According to hybrid DFT (HSE06), the (100) surface of Ta4Rh5 (space group I4/mmm) (12.6 Å film) has a theoretical energy gap of 0.00 eV. At the AM05 level, the Co-Ga-Al compound Co4GaAl3 (space group Pmmm) shows a density of states within about 0.4 eV of the Fermi energy of 0.530 states/eV per atom. At the HSE06+D3 level, H4NI (space group P4/nmm) (remark: doubtful: two programs disagree under rev-vdW-DF2) shows a unit-cell parameter c of 4.419 angstrom. In experiments on it, a = 6.18, c = 4.37 Å (γ, PH4I type (B10), low-temperature phase). According to hybrid DFT (HSE06), the (001) face of Au-Ag-In compound Au2Ag8In (space group C2/m) (18.7 Å thin film) has a density of states within about 0.2 eV of the Fermi energy of 0.230 states/eV per atom. According to vdW-DF, a neutral Sc vacancy (site 4 of 4) in Sc7GaN8 (space group C2/m) (32-atom cell) (remark: doubtful: the moment doesn't fit the electron count, so bands are partly filled on this k-mesh) has a net magnetic moment of the simulation cell (spin only) of 0.610 μ_B and a largest local spin magnetic moment μ_spin of 0.149 μ_B. At the PET-OMat-S (machine-learned potential) level, a neutral Te vacancy in a sheet of InSiTe3 (30-atom supercell, elemental reference states) shows a ΔEf of 1.33 eV. According to MACE-MPA-0 (machine-learned potential), Ca4Pt8Al5GaSi2 (space group C2) (near configuration) has an energy of the pair relative to the two isolated defects of -0.001 eV. At the DFT (PBEsol) level, PdCu (space group R-3m) shows a density of states within about 0.4 eV of the Fermi energy of 0.585 states/eV per atom. At the DFT (r2SCAN) level, Sr2BaCa3N2Sb2 (space group Fmmm) shows a crystal density of 4.446 g cm⁻³, a mean nearest-neighbour distance of 2.725 angstrom, a unit-cell parameter a of 9.810 angstrom, a b lattice parameter of 10.29 angstrom, a unit-cell parameter c of 10.42 angstrom and an average distance d_avg from Ca to the 2 nearest atoms of 2.449 angstrom. At the r2SCAN+rVV10 level, the (110) face of Ba-Au compound Ba3Au (space group Cmcm) (12.6 Å thin film) shows a density of states within about 0.2 eV of the Fermi energy of 1.247 states/eV per atom. At the MS-B86bl level, the (101) face of Sr-Ca-Au compound SrCa2Au3 (space group P4/mmm) (6.9 Å thin film) shows an electron work function of 2.97 eV. At the DFT (r2SCAN) level, the (111) face of V-Cr compound VCr (space group Fd-3m) (13.3 Å thin film) shows a density of states within about 0.2 eV of the Fermi energy of 0.871 states/eV per atom. At the SevenNet-0 (machine-learned potential) level, substitutional I on the Te site (next to 3 Sn) in HfSnSe2Te2 (space group P3m1) (site fraction 1/8) (remark: doubtful: it includes the strain energy of another functional's geometry) shows a substitution energy of -0.68 eV. According to DFT (PBEsol), the (100) surface of AlBiO4 (space group Cmmm) (13.0 Å film) has an electron work function of 7.16 eV. At the r2SCAN+D3(BJ) level, the (100) face of niobium vanadium boride (NbVB) (space group I4/mmm) (8.2 Å thin film) shows an electron work function of 3.98 eV. According to DFT (PBEsol), the (11-20) surface of Zr2PtPdGa2 (space group P-6m2) (11.2 Å film) has an electron work function of 4.65 eV. At the DFT (PBEsol) level, titanium vanadium oxide (TiVO3) (space group R-3) shows a largest local spin magnetic moment μ_spin of 1.504 μ_B. At the hybrid DFT (HSE06) level, substitutional Rb on the K site (3-fold site) in potassium niobium arsenide (K7NbAs4) (space group Pmn21) (site fraction 1/14) shows a theoretical largest Eg near the Fermi energy of 1.797 eV and a theoretical ε(lowest unoccupied) − ε(highest occupied) of 1.797 eV. As measured, undoped K7NbAs4 (Pmn21) has a band gap of 1.8 eV. According to DFT (PBEsol), I substituting for Te (site 1 of 2) in Cu2CdGeSTe3 (space group Cm) (1 in 12) has a substitution energy of 0.21 eV. At the DFT (r2SCAN) level, the (11-20) face of Sc4SnC2Se (space group P-6m2) (6.8 Å thin film) shows a theoretical energy gap of 0.00 eV. At the HSEsol level, the (100) face of Pt-Ni compound PtNi3 (space group I4/mmm) (5.4 Å thin film) (remark: doubtful: the cells may be in different spin or electronic states, so their differences needn't come from the stated change) shows an electron work function of 4.49 eV. According to DFT (r2SCAN), Al substituting for Zn in MgZnO2 (space group P4/nmm) (1 in 8) has a unit-cell parameter a of 3.009 angstrom, a unit-cell parameter c of 8.481 angstrom, a mean dopant-site bond length (CN = 6) of 1.963 angstrom and a relative change in volume per atom of 0.816 %. At the hybrid DFT (HSE06) level, a neutral Nb interstitial in NbMnAu2 (space group P4/mmm) (32-atom cell) shows a density of states within about 0.4 eV of the Fermi energy of 0.480 states/eV per atom, a DOS spin polarization near EF of -4.89 %, a net magnetic moment of the simulation cell (spin only) of 0.740 μ_B and a largest local spin magnetic moment μ_spin of 4.394 μ_B. According to r2SCAN+D4, the (0001) face of copper silicide (Cu3Si) (space group P63/mmc) (6.1 Å thin film) (remark: doubtful) has a density of states within about 0.2 eV of the Fermi energy of 0.329 states/eV per atom. According to r2SCAN+rVV10, the Ti-V-Cr compound TiV2Cr (space group P4/mmm) has an E_f of 0.09 eV/atom. According to MACE-MPA-0 (machine-learned potential), a neutral Tb vacancy in terbium cobalt boride (TbCo3B2) (space group P6/mmm) (36-atom supercell, elemental reference states) has a ΔEf of 2.99 eV. At the DFT (PBEsol) level, the (001) face of Ba2Ag2S2Se (space group C2/m) (11.9 Å thin film) shows a theoretical energy gap of 1.25 eV. According to DFT (r2SCAN), substitutional Na on the Mg site in magnesium gold bismuth telluride (MgAuBiTe3) (space group P21/m) (site fraction 1/4) has a substitution energy of -0.53 eV. At the HISS level, substitutional Pb on the Ge site (site 2 of 6) in Ge8S3Se3Te2 (space group Cm) (site fraction 1/16) shows a theoretical largest Eg near the Fermi energy of 1.353 eV and a theoretical ε(lowest unoccupied) − ε(highest occupied) of 1.353 eV. According to hybrid DFT (HSE06), the (001) face of rubidium gold bromide (RbAuBr4) (space group P21/c) (8.7 Å thin film) has a CBM depth below vacuum of 4.93 eV. According to DFT (r2SCAN), substitutional Al on the Ge site (site 3 of 3) in strontium platinum silver germanide (Sr2Pt3AgGe4) (space group C222) (site fraction 1/12) has a density of states within about 0.4 eV of the Fermi energy of 0.431 states/eV per atom. At the DFT (PBEsol) level, substitutional N on the O site (6-fold site) in Rb2LaNb2O7Cl (space group P4/mmm) (7.14% N doping) (remark: doubtful: differences from other cells or methods may come from unequal k-meshes, smearings or other settings) shows a largest local spin magnetic moment μ_spin of 0.710 μ_B.